trigonal Ca₂NCl (calcium nitride chloride) (P3̄m1, #164)
functional: LAK
E_form: -1.72 eV atom⁻¹

orthorhombic tantalum chromium carbide Ta₂CrC₃ (Immm, #71), +2% biaxial strain parallel to (001)
functional: revPBE
density of states N(E) averaged over approximately EF ± 0.2 eV: 0.321 states/eV per atom
spin polarization P close to the Fermi level: 8.14 %
largest atomic spin magnetic moment: 2.074 μ_B

YScInN3 (P3m1), +1.2% shear strain between [11-20] and [0001]
functional: PBE
remark: doubtful
conduction-band effective mass: 0.49 m_e

rhombohedral PdCoOS (R3m, #160), under uniaxial strain of -2.4% in the [0001] direction
functional: PET-OMat-S (machine-learned potential)
average volume per atom: 13.1 Å³ per atom

FeNi2Ge (P4/mmm), +1% biaxial strain in the (001) plane
functional: SevenNet-0 (machine-learned potential)
remark: not the ground state
average volume per atom: 11.8 Å³ per atom

cubic Ag (elemental silver) (Fm3̄m, #225)
functional: PBE+D3(BJ)
average vF: 14.37 10⁵ m/s

orthorhombic LaTaO₄ (lanthanum tantalate) (Pmn2₁, #31)
functional: PBEsol
E_form: -3.08 eV atom⁻¹

HgZnTe2 (P3m1)
functional: r²SCAN
remark: doubtful: it includes the strain energy of another functional's geometry
E_form: -0.37 eV atom⁻¹

orthorhombic TaW₅ intermetallic (Cmmm, #65), under 3 GPa pressure
functional: PBEsol
a: 3.161 angstrom
b-axis length: 4.482 angstrom
cell length c: 13.41 angstrom
volumetric mass density: 19.24 g/cm^3
nearest-neighbor distance averaged over all atoms: 2.718 angstrom
mean distance d_avg of the 8 nearest atoms from the Ta site: 2.762 angstrom

trigonal Ga₆Al₂NAs₇ (P3m1, #156)
functional: MACE-MPA-0 (machine-learned potential)
E_form: -0.32 eV atom⁻¹

tetragonal Ni₅Ge₂Si₃ (P4/mmm, #123)
functional: PBEsol
volumetric mass density: 7.397 g/cm^3
nearest-neighbor distance averaged over all atoms: 2.428 angstrom
a: 2.826 angstrom
cell length c: 14.70 angstrom
average distance from the Ni site to the atoms in its nearest-neighbour shell: 2.605 angstrom

trigonal IrNiCu intermetallic (P3m1, #156)
functional: PBEsol
magnetic moment: 0.19 Bohr magnetons per atom

trigonal gold indium telluride AuInTe₂ (P3m1, #156)
functional: PBE
remark: doubtful
average vF: 3.412 10⁵ m/s

monoclinic hafnium zirconium titanium oxide HfZr₂TiO₈ (Cm, #8)
functional: r²SCAN
average volume per atom: 13.5 Å³ per atom

monoclinic gallium aluminum arsenide Ga₃AlAs₄ (Cm, #8), -4.5% biaxial strain parallel to (010)
functional: HSE06@PBE
theoretical bandgap: 0.93 eV
expt.: Ga0.75Al0.25As (alloy, F-43m): band gap = 1.81 eV (film, 300 K, direct, reflectivity)

cubic aluminum antimonide
functional: PBE
remark: without LO-TO splitting
highest optical phonon frequency at Γ: 304 1/cm
expt.: highest zone-centre phonon = 319 cm⁻¹ (infrared reststrahlen reflectivity)

cubic LiPd₂Sn intermetallic (Fm3̄m, #225)
functional: r²SCAN
E_form: -0.65 eV atom⁻¹

orthorhombic Sr₂TaO₂S₂ (Imm2, #44)
functional: PBE
density of states N(E) averaged over approximately EF ± 0.2 eV: 0.395 states/eV per atom

vanadium aluminum carbide MAX phase (P6₃/mmc, #194), -1% biaxial strain parallel to (0001)
functional: r²SCAN
strain along the (0001) plane normal: 0.603 %

trigonal potassium silver bromide KAgBr₂ (P3̄m1, #164), +0.75% biaxial strain parallel to (0001)
functional: PBEsol
ΔE vs. the undeformed cell: 0.395 meV/atom
⟨σ∥⟩ (tension positive): 0.335 GPa

MoTe2, sheet, +0.5% biaxial strain in its plane
functional: LDA
EA: 3.98 eV

rhombohedral B₄C₂Sn (R3m, #160)
functional: r2SCAN+rVV10
theoretical bandgap: 0.00 eV

RbMg2AsSe (I-4m2)
functional: LDA
remark: doubtful
harmonic average of the effective mass of holes over crystal directions: 0.948 m_e

trigonal titanium molybdenum chromium nitride TiMo₄Cr₃N₈ (P3m1, #156)
functional: r²SCAN
a: 2.807 angstrom
cell length c: 21.77 angstrom
volumetric mass density: 7.821 g/cm^3
nearest-neighbor distance averaged over all atoms: 2.093 angstrom
minimum distance from N to its nearest neighbors: 2.028 angstrom
maximum first-shell N–neighbour separation r_max: 2.211 angstrom